formula  space group  method  magnetisation μ_0M [T]  electron spin polarisation at ε_F [%]  measured
orthorhombic Y₅SiBi₂  Pnma  r2SCAN+rVV10  0.052  -11  -
tetragonal Ba₂FeReO₆  I4/mmm  r2SCAN+U  0.26  -100  saturation moment per atom = 0.3 μB (high-field magnetization)